Calculated properties

formula & symmetry & case & theory & remark & V/N [Å³/atom] & measured \\
\hline
NiGa$_{2}$Se$_{4}$ & I$\bar{4}$2m, no. 121 & - & HSE06 hybrid DFT & - & 24 & - \\
rock-salt BaO & Fm-3m & - & DFT-LDA & - & 20 & - \\
Ba$_{3}$SnS$_{4}$ & Pmm2, no. 25 & at 6 GPa & PET-OMAD-S (machine-learned potential) & - & 26 & - \\
cubic Ni$_{4}$N & - & (001) in-plane biaxial strain of -1.2% & WC & - & 10 & - \\
Ba$_{2}$RuBO$_{6}$ & Fm$\bar{3}$m, no. 225 & - & r2SCAN meta-GGA & not the ground state & 11 & - \\
AgAlS$_{2}$ & Pna2$_{1}$, no. 33 & at 4 GPa & GGA-PBEsol & - & 20 & AgAlS2 (P3m1) at ambient pressure: volume = 18.14 Å³/atom (diffraction) \\
Zr3ScAg4 & I4mm & - & r2SCAN meta-GGA & - & 20 & - \\
Ca2Mg2Au4AlGa & C222 & - & GGA-PBEsol & - & 21 & - \\
InNbO4 & Pnc2 & -2.4% biaxial strain in the (001) plane & r2SCAN meta-GGA & - & 12 & unstrained InNbO4 (P2/c): volume = 11.96 Å³/atom (diffraction) \\
In$_{2}$BiSbSe$_{4}$ & P2/m, no. 10 & - & r2SCAN meta-GGA & - & 28 & - \\
WPt2Cu & P4/mmm & - & SG4 & - & 14 & - \\
Ba$_{2}$CuSe$_{3}$ & Immm, no. 71 & - & MACE-MPA-0 (machine-learned potential) & - & 31 & - \\